DFT results

[HSE06] NaGaP2Se6 (P-31c): computed least direct gap = 2.02 eV, computed band gap with spin-orbit coupling = 1.95 eV
[r2SCAN+rVV10] Cs5Tc2N6 (C2/c): computed least direct gap = 0.70 eV
[HSE06] Ca2Mo3O8 (P6_3mc): computed least direct gap = 1.83 eV
[r2SCAN] LaZnBiO (P4/nmm): computed least direct gap = 0.21 eV, computed band gap with spin-orbit coupling = 0.00 eV
[HSE06] K2Yb2BiP (P4mm): computed least direct gap = 1.40 eV, computed band gap with spin-orbit coupling = 0.91 eV, computed least direct gap with spin-orbit coupling = 0.94 eV
[HSE06] ZnSiAsP (Cc): computed least direct gap = 1.81 eV, computed band gap with spin-orbit coupling = 1.79 eV
[HSE06] bixbyite Yb2O3: computed least direct gap = 4.64 eV [lab value: optical gap 4.9 eV (at an unstated temperature, by optical measurements)]
[GW (G0W0 from r2SCAN)] Bi2FeGaO6 (Cm): computed least direct gap = 3.31 eV, quasiparticle weight at valence top = 0.73, quasiparticle weight at conduction bottom = 0.79
[HSE06] titanite-type CaSi2O5: computed least direct gap = 7.19 eV, computed band gap with spin-orbit coupling = 6.96 eV
[HSE06] K2MnBr4Cl2 (C2/m): computed least direct gap = 1.43 eV
[HSE06] C7H14O2Cl2 (P1): computed least direct gap = 6.64 eV, computed band gap with spin-orbit coupling = 6.57 eV
[HSE06] Rb3PrAc2Se6 (C2/m) (remark: 4f levels left out): computed least direct gap = 3.17 eV
[HSE06] CsAg3TiSe4 (P-43m): computed least direct gap = 2.81 eV, computed band gap with spin-orbit coupling = 2.09 eV
[r2SCAN+rVV10] Rb2SmAcTe4 (P2/m) (remark: 4f levels left out): computed least direct gap = 1.84 eV, computed band gap with spin-orbit coupling = 1.53 eV, computed least direct gap with spin-orbit coupling = 1.55 eV
[r2SCAN] Sr3CaCl4F4 (P4mm): computed least direct gap = 6.30 eV
[HSE06] Rb2Sc2In2O7 (P-31m): computed least direct gap = 4.21 eV, computed band gap with spin-orbit coupling = 4.20 eV